Simulation summary

HSE gives YCuS2 (P3m1) a calculated band gap of 2.48 eV.
r²SCAN gives Zr2BTe (R-3m) a density of states within about 0.2 eV of the Fermi level of 0.414 states/eV per atom, a mean Fermi velocity of 5.135 10⁵ m/s, a Drude plasma energy (mean over directions) of 4.007 eV, a Drude plasma energy (in the basal plane) of 4.805 eV, a Drude plasma energy (along c) of 1.413 eV and a resistivity times mean free path, ρλ (mean over directions) of 16.90 10⁻¹⁶ Ω m².
DFT-LDA predicts that NbAuAl2 (P4/mmm) (on the lattice of NbRhAl2) has a density of states within about 0.2 eV of the Fermi level of 0.367 states/eV per atom and a mean Fermi velocity of 5.740 10⁵ m/s.
r²SCAN gives Na₂PSe₄Tl (I-42m) (under an applied pressure of 6 GPa) a lowest optical phonon at the zone centre (negative if imaginary) of -30.55 cm⁻¹, a mean electronic relative permittivity of 6.511, a long-wavelength refractive index (mean over directions) of 2.552 and a birefringence (extraordinary less ordinary index) of 0.147.
HSE gives the barium yttrium copper selenide BaYCuSe₃ (Cmcm) a lattice constant a of 4.176 Å, a lattice constant b of 14.03 Å, a lattice constant c of 10.64 Å, a density of 5.612 g/cm³ and a mean distance to the nearest neighbour of 2.669 Å.
GGA-PBEsol predicts that CaAl2Si2-type As₂BaCd₂ (P-3m1) (remark: doubtful: two programs disagree under PBEsol) has a mean lattice thermal conductivity at 300 K of 3.583 W/(m K), a lattice thermal conductivity along the c axis at 300 K of 2.726 W/(m K) and a mean lattice thermal conductivity at 300 K with a single isotope of each element of 3.617 W/(m K). When it is measured, the thermal conductivity is 2.83 W/(m K) (polycrystal, 295 K, laser flash) and the thermal conductivity is 2.8 W/(m K) (polycrystal, 300 K, less the electrons' part).
rSCAN gives Mn2GaC (P63/mmc) (on the lattice of Mo2GaC) a net moment of 1.37 μB/atom.
r²SCAN predicts that BrCs₂FrI₂ (Cm) has a volume of 56.6 Å³/atom.
r²SCAN+D3(BJ)-ATM gives LaGeTaO6 (P-31c) (remark: without LO-TO splitting) a top optical phonon of 764 cm-1.
MN12-SX predicts that S₅TeZr₃ (P3m1) (+1.5% [11-20] uniaxial strain) has a calculated band gap of 0.00 eV.
r²SCAN+SOC gives MgTlF3 (Pm-3m) (at 4 GPa) a calculated band gap of 4.34 eV.
HSE gives manganese monotelluride (Cmc2₁) (-2.4% (100) biaxial strain) a calculated band gap of 2.94 eV. In experiments on unstrained MnTe (P63/mmc), the band gap is 1.3 eV (approximate).
rMS-RPBEl predicts that Li3Lu2ScTe6 (P-31m) has an energy of formation of -1.27 eV/atom.
GGA-PBEsol gives ordered K₂Te₀.₅Se₀.₅ (P4/mmm) a mean electron mass of 0.31 m_e.
PET-OMAD-S (machine-learned potential) gives CsLiTe (P-6m2) an elastic constant C44 of 8.84 GPa, a Poisson's ratio (Hill average) of 0.255, a longitudinal speed of sound in a polycrystal of 2.758 km/s, a transverse speed of sound in a polycrystal of 1.582 km/s and an elastic Debye temperature of 158.3 K.
optB88-vdW predicts that the V-In compound V₂In (I4/mmm) has a density of states within about 0.2 eV of the Fermi level of 0.740 states/eV per atom and a mean Fermi velocity of 3.358 10⁵ m/s.
DD-PBE0 gives Ba₂SiTe₄ (P2₁/m) a calculated band gap of 2.07 eV.
MACE-MPA-0 (machine-learned potential) predicts that the Ba-Ca-La compound Ba₁₀CaLa (I4/mmm) (-2% (100) biaxial strain) has an energy relative to the unstrained cell of 3.782 meV/atom and a mean in-plane stress, positive in tension of -0.545 GPa.
GGA-PBEsol predicts that CCsFO₃Sr (P-6m2) (remark: without LO-TO splitting) has a top optical phonon of 1433 cm-1.
GGA-PBEsol gives Hg₄MgSe₄Te₂Zn (Cm) (under an applied pressure of 4 GPa) a lowest optical phonon at the zone centre (negative if imaginary) of 12.71 cm⁻¹.
HSE gives Mn2GaSi (P4/mmm) (remark: doubtful) a volume of 15.7 Å³/atom.
WC predicts that tribarium diarsenide (P-3m1) has an energy of formation of -1.18 eV/atom.
PET-MAD-S 1.6+D3(BJ) (machine-learned potential) gives Al2S3 (R-3) a volume of 17.4 Å³/atom.
DFT-LDA predicts that β-CCuNS (R3m) has a calculated band gap of 1.99 eV. In the lab, it shows an optical gap of 3.6 eV (β, p-type, absorption edge at 345 nm, diffuse reflectance).